Calculated properties

DFT (PBEsol) gives Al$_6$Ag$_2$Fe$_3$Mn (space group I4mm) a calculated band-gap energy of 0.00 eV. DD-r2SCANH predicts that LaBi2O4Br (space group P4/mmm) (-1.6% uniaxial strain along [100]) has a calculated band-gap energy of 2.60 eV. In the lab, unstrained BaTiO3 (tetragonal, P4mm) shows a band gap of 3.2 eV. DFT (PBEsol) predicts that tetragonal BaTiO3 (space group P4mm) (-2.4% biaxial strain in the (110) plane, other dimensions held) has a calculated band-gap energy of 1.89 eV. DFT-LDA gives orthorhombic Bi$_2$SiO$_5$ (space group Cmc2$_1$) (-2% uniaxial strain along [100]) a calculated band-gap energy of 2.56 eV. DD-PBE0 gives AlGaSb$_2$ (space group Pmn2$_1$) a calculated band-gap energy of 0.88 eV. DFT (PBEsol) gives Mg2CdZnO4 (space group P-4m2) (at 4 GPa) a calculated band-gap energy of 1.37 eV. r2SCAN+D3(BJ) predicts that NbWSSe3 (space group P3m1) (+1.6% biaxial strain in the (0001) plane, other dimensions held) has a calculated band-gap energy of 0.00 eV. rSCAN gives AlPt$_2$La (space group R-3m) a calculated band-gap energy of 0.00 eV. r2SCANh gives InPS3 (space group Immm) a calculated band-gap energy of 2.27 eV. HSE06 hybrid DFT predicts that Bi$_2$SrS$_6$ (space group P-31m) (+2% uniaxial strain along [1-100]) has a calculated band-gap energy of 0.74 eV. M08-SO gives TiAu$_3$NaS$_4$ (space group P-43m) a calculated band-gap energy of 3.23 eV. PBEsol+DMFT predicts that VTaHfC$_2$ (space group C2) has a calculated band-gap energy of 0.00 eV. r2SCAN meta-GGA gives Au2HgSiS2Se2 (space group Fmm2) (remark: doubtful: the gap is so narrow that the bands may be crossed or inverted) a calculated band-gap energy of 0.02 eV. TASK predicts that Cu$_2$Mg$_2$Ba$_3$P$_4$ (space group P-3m1) (on the lattice of Ba3Mg2Cu2As4) has a calculated band-gap energy of 0.95 eV. rev-vdW-DF2 predicts that Y3Hg2Ga (space group P4/mmm) (on the lattice of Y3Au2Ga) has a calculated band-gap energy of 0.00 eV. HSE06 hybrid DFT gives Hg$_3$CdTe$_4$ (space group R3m) (at 1 GPa) a calculated band-gap energy of 0.27 eV. HSE06 hybrid DFT gives In$_2$LiSbS$_2$ (space group I-4m2) a calculated band-gap energy of 0.71 eV. Measurements on unstrained V3Au (A15, Pm-3n) find a band gap of 0 eV (a metal, no gap). r2SCAN meta-GGA predicts that A15 V3Au (space group Pm-3n) (+2.4% biaxial strain in the (001) plane, other dimensions held) has a calculated band-gap energy of 0.00 eV. r2SCAN meta-GGA gives Ga$_2$Zn$_2$O$_5$ (space group R3m) (-1.5% biaxial strain in the (10-10) plane) a calculated band-gap energy of 1.77 eV. As measured, SnS (Pnma) at ambient pressure has a band gap of 1.1 eV. HSE06 hybrid DFT predicts that α-SnS (space group Pnma) (at 1.5 GPa) has a calculated band-gap energy of 1.11 eV. HSE06 hybrid DFT predicts that IrRuY (space group Imma) (+3% biaxial strain in the (001) plane) has a calculated band-gap energy of 0.00 eV. Measurements on CaTaNO2 (orthorhombic perovskite, Pnma) find a band gap of 2.4 eV (powder, diffuse reflectance). DD-r2SCANH predicts that tetragonal CaTaNO2 (space group P4mm, no. 99) has a calculated band-gap energy of 4.01 eV. HSE06+D3(BJ) predicts that VN$_2$S$_6$ (space group R3) (+2.25% biaxial strain in the (0001) plane) has a calculated band-gap energy of 0.00 eV. HSE06 hybrid DFT predicts that ScCu2Sn3 (space group P6/mmm) (on the lattice of ScCu2Al3) has a calculated band-gap energy of 0.00 eV. Measurements on unstrained Nb3Au (Pm-3n) find a band gap of 0 eV (a metal, no gap). HSE06 hybrid DFT gives Nb3Au (space group Pm-3n) (-0.5% biaxial strain in the (110) plane) a calculated band-gap energy of 0.00 eV. Measurements on unstrained Ca3GeO (Imma) find a band gap of 0.8 eV (powder, diffuse reflectance). HSE06 hybrid DFT gives cubic antiperovskite Ca$_3$GeO (-0.75% uniaxial strain along [001]) a calculated band-gap energy of 0.43 eV. HSE06 hybrid DFT predicts that HfZr2N3 (space group P-6m2) (on the lattice of HfNb2N3) has a calculated band-gap energy of 0.00 eV. evGW0@r2SCAN predicts that tetragonal CsCdTlF4 (space group I4mm, no. 107) has a calculated band-gap energy of 6.88 eV. HSE06 hybrid DFT gives WTl$_2$O$_4$ (space group I-42m) a calculated band-gap energy of 3.42 eV. HISS gives BaSrAg2Ga6 (space group Amm2) a calculated band-gap energy of 0.00 eV. AM05 gives Pt$_4$GeSi (space group P4/mmm) a calculated band-gap energy of 0.00 eV. HSE06 hybrid DFT predicts that Mg$_5$S$_4$Se (space group I4/mmm) has a calculated band-gap energy of 3.52 eV.